DFT results

| Compound | Space group | System | Theory | Mean atomic volume [Å³ per atom] | observed |
|---|---|---|---|---|---|
| 4H-SiC | P63mc | - | GFN1-xTB (tight binding) | 11.3 | SiC (R3m): volume = 10.36 Å³/atom (diffraction) |
| ordered PtGe0.5Si0.5 | Pmc21, orthorhombic | - | PET-OMat-S (machine-learned potential) | 16.1 | - |
| AgIn | P-3m1 | - | DFT-r2SCAN | 21.3 | - |
| AlAs3In6P4 | R3m, rhombohedral | +1% uniaxial deformation along [0001] | PET-OMat-S (machine-learned potential) | 27.1 | - |
| CdLi2O4Si | C2/m, monoclinic | -1.2% biaxial strain parallel to (001) | DFT-PBEsol | 9.5 | unstrained CdLi2O4Si (Pnma): volume = 11.11 Å³/atom (diffraction) |
| C7Hf2Nb2Ta3 | I4mm, tetragonal | -1% biaxial strain parallel to (001) | DFT-PBEsol | 11.1 | - |
| PtSi4Ti3 | Pm, monoclinic | -1.5% uniaxial deformation along [001] | MACE-MPA-0 (machine-learned potential) | 14.5 | - |
| Cu2NiPbS4 | I-4, tetragonal | -0.8% uniaxial deformation along [001] | revTPSS | 19.6 | - |
| H4V2Zr | I41/a, tetragonal | +1.2% biaxial strain parallel to (110) | MACE-MPA-0 (machine-learned potential) | 8.6 | - |
| ordered Hf0.5Zr0.5H2 | Fd-3m, cubic | - | DFT-PBEsol | 8.8 | - |
| CN3Ti8 | C222, orthorhombic | at a pressure of 8 GPa | DFT (LDA) | 11.8 | - |
| WMoSe3Te | P3m1 | -1.5% uniaxial strain along [1-100] | SevenNet-l3i5+D3(BJ) (machine-learned potential) | 21.0 | - |
| Au3Cu3Sb2 | Pmm2 | - | DFT-PBE | 18.5 | - |
| SeTe2Zn3 | P3m1, trigonal | - | DFT-r2SCAN | 26.6 | - |
| hcp Ti | - | - | MACE-MPA-0 (machine-learned potential) | 17.3 | volume = 17.66 Å³/atom (diffraction) |
| CuMn2BiSe4 | Cm | +1% uniaxial strain along [010] | PET-OMat-S (machine-learned potential) | 26.8 | - |
| AgSnF6 | P-1 | +1.5% biaxial strain in the (001) plane | DFT-PBEsol | 14.0 | unstrained AgSnF6 (P-1): volume = 14.73 Å³/atom (diffraction) |
| BaKNbO6Sn | F-43m, cubic | - | MACE-MPA-0 (machine-learned potential) | 14.0 | - |
| MnP-type PtSi | - | -1.5% biaxial strain parallel to (001) | PET-OMAD-S (machine-learned potential) | 14.6 | unstrained PtSi (Pnma): volume = 14.79 Å³/atom (diffraction) |
| ordered Hf0.75Zr0.25O2 | Pmm2, orthorhombic | - | PET-OMAD-S+D3(BJ) (machine-learned potential) | 10.7 | - |
| Ge4Si3Ta | P-43m, cubic | - | GFN1-xTB (tight binding) | 22.9 | - |
| Hf2MoN3 | P-3m1, trigonal | -1.2% biaxial strain parallel to (0001) | PET-OMAD-S (machine-learned potential) | 10.8 | - |
| AlO3Sc | R32, rhombohedral | -2.4% uniaxial deformation along [0001] | rigid-ion Morse (force field) | 10.0 | unstrained AlO3Sc (Pnma): volume = 9.30 Å³/atom (293 K, diffraction) |
| SiSn | R3m | - | GFN1-xTB (tight binding) | 27.1 | - |